{"formula": "trigonal In4SeS", "sg": "P-3m1, trigonal", "xc": "HSE06 hybrid DFT", "remark": "doubtful: it includes the strain energy of another functional's geometry", "energy of formation [eV/atom]": -0.32}
{"formula": "CsTl2NbSe4", "sg": "I-42m", "case": "on the lattice of CsTl2NbS4", "xc": "HSE06 hybrid DFT", "mean distance to the nearest neighbour [Å]": 2.725, "mean distance from the Se site to its first shell of neighbours [Å]": 2.389}
{"formula": "tetragonal NpCo2Ge2", "sg": "I4/mmm, tetragonal", "xc": "DFT-LDA", "energy of formation [eV/atom]": -0.22}
{"formula": "double perovskite tricalcium tungstate", "case": "ε_biax = +1% in the (100) plane", "xc": "HSE06 hybrid DFT", "computed band gap [eV]": 4.71, "experiment": "unstrained Ca3WO6 (P21/c): band gap = 3.6 eV (powder, diffuse reflectance)"}
{"formula": "orthorhombic AgFeSnSe4", "sg": "Imma, orthorhombic", "xc": "SevenNet-0 (machine-learned potential)", "volume [Å³/atom]": 23.2}
{"formula": "IrCoRhAl4", "sg": "Amm2", "case": "+1% biaxial strain in the (001) plane", "xc": "optB86b-vdW", "density of states within about 0.2 eV of the Fermi level [states/eV per atom]": 0.447}
{"formula": "OsCo5Ga6", "sg": "Immm", "xc": "DFT (PBEsol)", "energy of formation [eV/atom]": -0.26}
{"formula": "rhombohedral Ta3WSe8", "sg": "R-3m, rhombohedral", "xc": "r²SCAN+rVV10", "volume [Å³/atom]": 22.2}
{"formula": "YAgO3", "sg": "R-3c", "xc": "WC", "volume [Å³/atom]": 12.3}
{"formula": "γ-nickel(II) orthosilicate", "case": "ε_biax = +3% in the (001) plane", "xc": "HSE06 hybrid DFT", "computed band gap [eV]": 4.41}
{"formula": "tetragonal NiAuSn4", "sg": "P4/mmm, tetragonal", "xc": "PET-OMat-S (machine-learned potential)", "lowest optical phonon at the zone centre (negative if imaginary) [cm⁻¹]": 48.07}
{"formula": "orthorhombic chromium diarsenide", "sg": "Cmc21, orthorhombic", "xc": "PET-OMat-S (machine-learned potential)", "remark": "without LO-TO splitting", "top optical phonon [cm-1]": 288}